## BiCuSeO (P4/nmm), +1.5% biaxial strain in the (001) plane, other dimensions held
r²SCAN0 results
remark: doubtful
theoretical smallest direct gap: 2.026 eV

## BaAg2SeTe (P3m1)
HSE06 hybrid DFT results
theoretical smallest direct gap: 1.345 eV

## hexagonal K3Sb
HSE06@PBE results
theoretical smallest direct gap: 1.033 eV
expt.: band gap 1.1 eV (hexagonal, n-type photocathode)

## CaAg2SnSe4 (I-4)
DFT-LDA results
theoretical smallest direct gap: 0.434 eV

## Pb2CdI6 (P-31m), -0.75% isotropic strain within the (0001) plane
DD-RSH-CAM results
theoretical smallest direct gap: 3.826 eV

## Ga3AlPAs3 (Pmm2)
GW (G0W0@HSE06) results
theoretical smallest direct gap: 2.144 eV

## Pb2O3 (P21/c), external pressure of 8 GPa
GAM results
theoretical smallest direct gap: 1.294 eV

## MgGeAsP (I212121)
HSE06 hybrid DFT results
theoretical smallest direct gap: 1.964 eV

## AlN (F-43m)
DD-r²SCANH results
theoretical smallest direct gap: 6.473 eV
expt.: AlN (F-43m): smallest direct gap 5.93 eV (film, spectroscopic ellipsometry)

## Na2SrSiO4 (I-42m)
DD-RSH-CAM results
theoretical smallest direct gap: 8.273 eV

## Ba2Sr2P2O (I4/mmm), +2% biaxial strain in the (001) plane
DFT-LDA results
theoretical smallest direct gap: 0.563 eV

## InGaAsP (P-4m2)
SOGGA11-X results
theoretical smallest direct gap: 2.814 eV

## CsRbYInO4 (P2/m)
HSE06 hybrid DFT results
theoretical smallest direct gap: 4.188 eV

## NaGaP2Se3S3 (P1)
rVV10 results
theoretical smallest direct gap: 1.330 eV

## Al2NP (Pmn21), external pressure of 3 GPa
DFT-LDA results
remark: doubtful: the gap is so narrow that the bands may be crossed or inverted
theoretical smallest direct gap: 0.238 eV

## Mg2As2S4BrCl (Cm), same cell size and shape as Mg2Sb2S4BrCl
HSE06 hybrid DFT results
theoretical smallest direct gap: 1.876 eV